First-principles data

compound & space group & case & observed & theory & remark & result \\
\hline
ordered Mg2Ge0.5Si0.5O4 & P3m1, No. 156 & - & - & DFT (r2SCAN) & - & calculated band gap 4.7 eV \\
Al4NPAs2 & Cm & - & - & DFT-PBE & doubtful & arithmetic mean of the Voigt and Reuss shear moduli 46.13 GPa; aggregate Young's modulus Y (VRH) 117.2 GPa; polycrystalline Poisson's ratio ν (Hill average) 0.270; Vickers hardness (empirical model) 6.965 GPa; aggregate compressional wave velocity V_P 6.638 km s⁻¹; aggregate shear-wave velocity V_S 3.726 km s⁻¹ \\
FeMn5Sn2 & Amm2, No. 38 & under 15 GPa pressure & - & DFT-PBEsol & - & length of lattice vector a 4.136 Å; b lattice parameter 5.231 Å; length of lattice vector c 9.059 Å; crystal density 9.623 g/cm3; average distance from each atom to its closest neighbor 2.449 Å \\
2H-WSe2 & P63/mmc & at 4 GPa & WSe2 (P63/mmc) at ambient pressure: volume 20.15 Å³/atom (diffraction) & GFN1-xTB (tight binding) & - & V/N 18 A^3/atom \\
HfO2PbS & P4/mmm, No. 123 & - & - & DFT (LDA) & - & calculated band gap 1.2 eV \\
ordered Hf0.5Zr0.5Si2N3 & P3m1, No. 156 & - & - & PET-OMat-S (machine-learned potential) & - & heat of formation -0.7 eV atom⁻¹ \\
TiO2-II & Pbcn & at 6 GPa & TiO2 (anatase, I41/amd) at ambient pressure: hole mass 0.8 m_e & DFT-PBE & - & hole effective mass (harmonic mean over directions) 1.146 m_e \\
Mo2Si8VW & I-4m2, No. 119 & - & - & PET-OMAD-S (machine-learned potential) & - & V/N 13 A^3/atom \\
ordered Sn0.5Ge0.5TiO4 & P3, No. 143 & under 1.5 GPa pressure & - & PBEsol+U & - & m_e* 1.46 m_e \\
AlB7N8 & Cm, No. 8 & +3% (001) biaxial strain, out-of-plane dimension fixed & - & GFN1-xTB (tight binding) & - & E_strained − E_unstrained 28.62 meV/atom; average in-plane normal stress (+ tensile, − compressive) 21.94 GPa \\
FeLiP & P4/nmm, No. 129 & - & - & DFT-PBEsol & - & calculated band gap 0.0 eV \\
WZ indium(III) arsenide & - & - & InAs (F-43m): volume 27.79 Å³/atom (diffraction) & rSCAN & - & V/N 28 A^3/atom \\